Simulation summary

## (10-10) CsAgTe surface [R-3]
r2SCAN+rVV10 results
remark: perhaps lowered by a distortion
surface energy: 0.27 J/m2

## Ga16RhSn6SbO40 [P1]
r2SCANh results
computed band gap with spin-orbit coupling: 2.30 eV
density: 5.92 g/cm³
energy above competing phases: 88 meV/atom

## KBi3O3SIF [P2_1/m]
r2SCAN+rVV10 results
energy of formation: -1.45 eV/atom

## Ta2W9As [P4/nmm]
GGA-PBEsol results
net moment: 0.00 μB/atom

## CaLu2O4 [Cmcm]
r²SCAN results
shear modulus: 70 GPa
Young's modulus: 180 GPa

## Hg3MoTe2 [P-6m2]
r²SCAN results
net moment: 0.00 μB/atom

## Mg5InSb4 [Cm], hydrogen interstitial defect
r²SCAN results
change of the cell's net moment with one H atom added: 0.00 μB

## SnRuTe [P21/c]
r2SCAN+rVV10 results
density: 8.89 g/cm³
energy above competing phases: 23 meV/atom
cohesive energy: 4.50 eV/atom

## tungstia (WO3) [Imm2]
r²SCAN results
volume: 13.6 Å³/atom
experiment: WO3 (P21/c): volume = 13.22 Å³/atom (diffraction)

## aluminium antimonate (AlSbO4) [Pna2_1], (110) surface plane
r2SCAN+rVV10 results
ionization energy: 7.55 eV

## (01-12) TaMo5HTe8 surface [P3_1]
r²SCAN results
surface energy: 0.41 J/m2

## (011) YRh2B2 surface [Fddd]
r²SCAN results
surface energy: 1.88 J/m2